According to PBEsol, a (010)-oriented surface of IrSi [P2<sub>1</sub>/c, No. 14] (d<sub>slab</sub> = 6.8 Å) has a work function Φ of 4.86 eV. Experiment gives IrSi (Pnma) a work function of 5.08 eV (photoemission in UHV).